* γ-titanium aluminide in P4/mmm: EAM (force field) volume per atom 16.7 Å3/atom
* C₁₄H₈O₂ in P2₁/c, at 1.5 GPa: PET-OMat-S+D3(BJ) (machine-learned potential) (remark: doubtful: it relaxed to a cell whose proportions differ from the given one's by over 8%) volume per atom 8.6 Å3/atom [observed: C14H8O2 (P21/c) at ambient pressure: volume = 9.81 Å³/atom (197 K, diffraction)]
* PtSnTiS₆ in R3: LDA volume per atom 19.4 Å3/atom
* VZrN₂ in P3m1: r²SCAN volume per atom 10.4 Å3/atom
* Fe₂RuSr₃O₉ in P3̄m1, -1% biaxial strain parallel to (112̄0): r²SCAN volume per atom 11.6 Å3/atom
* HgAg₂Br₂I₂ in P1: PET-OMat-S (machine-learned potential) volume per atom 37.2 Å3/atom
* ReTa₃S₆Se₂ in Imm2, +3% biaxial strain parallel to (010): rVV10 volume per atom 21.0 Å3/atom
* Fe4CoNi3 in P4mm: MACE-MPA-0 (machine-learned potential) volume per atom 11.5 Å3/atom
* Y₅CSe₄ in I4/m: r²SCAN volume per atom 22.6 Å3/atom
* NbMnS₄ in P2/m: r²SCAN+D3(BJ) volume per atom 19.7 Å3/atom
* Cd₂BaLi₂Ge₂ in R3̄m, +1% uniaxial strain parallel to [11̄00]: CHGNet 0.3.0 (machine-learned potential) volume per atom 23.7 Å3/atom
* C7H7NO3Se in P-1: r²SCAN+rVV10 volume per atom 9.8 Å3/atom
* Sn₂ZnNiU₂ in P6̄m2, +1% biaxial strain parallel to (0001): SevenNet-l3i5 (machine-learned potential) volume per atom 20.4 Å3/atom
* TaHfO₄ in P4/nmm, at 5 GPa: r²SCAN volume per atom 10.3 Å3/atom
* Al₂Cr₃MoC₂ in P3m1: MS-PBEl volume per atom 11.6 Å3/atom
* rock-salt gallium(II) telluride, at 2 GPa: PBEsol volume per atom 23.6 Å3/atom [observed: GaTe (C2/m) at ambient pressure: volume = 29.94 Å³/atom (diffraction)]
* Zn₄MgSSe₄ in R3m: r²SCAN volume per atom 22.7 Å3/atom
* Pb₃Sn₃Se₂Te₄ in Cm: r²SCAN+rVV10 volume per atom 31.3 Å3/atom
* Zn4SnSiO8 in P3m1: HSE06 volume per atom 11.6 Å3/atom
* In₂Pb₂O₅ in Immm: SOGGA volume per atom 24.1 Å3/atom
* C₂₈H₃₀O₂S₂ in P1̄: PET-MAD-S 1.6+D3(BJ) (machine-learned potential) volume per atom 9.4 Å3/atom [observed: volume = 9.95 Å³/atom (293 K, diffraction)]
* Sn2ZrPbO6 in P4mm: PBEsol volume per atom 14.0 Å3/atom
* TaSbRh6 in P4/mmm, -3.6% uniaxial strain along [110]: PBEsol volume per atom 14.3 Å3/atom
* Ti₂Ta₅W in P4̄m2: MACE-MPA-0 (machine-learned potential) volume per atom 18.0 Å3/atom
* Li₂RbCsSSe in Amm2: PET-MAD-S 1.6+D3(BJ) (machine-learned potential) volume per atom 34.3 Å3/atom
* CoRu5Sn6 in C2/m, +1.2% biaxial strain in the (001) plane: PBEsol volume per atom 19.1 Å3/atom
* AlGa₂B₂As₅ in Cm, ordered Cm structure with 50% unlike-atom pairs: r²SCAN volume per atom 18.9 Å3/atom
* GaHgCl₄ in P1̄, +2.4% uniaxial strain parallel to [100]: HSE06+D3 volume per atom 29.8 Å3/atom
* Pt₂HfY in P4/mmm: r²SCAN volume per atom 19.8 Å3/atom
* TaP (tantalum phosphide) in P6₃mc: r²SCAN+rVV10 volume per atom 19.4 Å3/atom
* Al₂Ir₃Ta in P6₃/mmc: r²SCAN+rVV10+SOC volume per atom 14.8 Å3/atom
* NiAs-type SnIr: BEEF-vdW volume per atom 20.2 Å3/atom [observed: volume = 19.05 Å³/atom (diffraction)]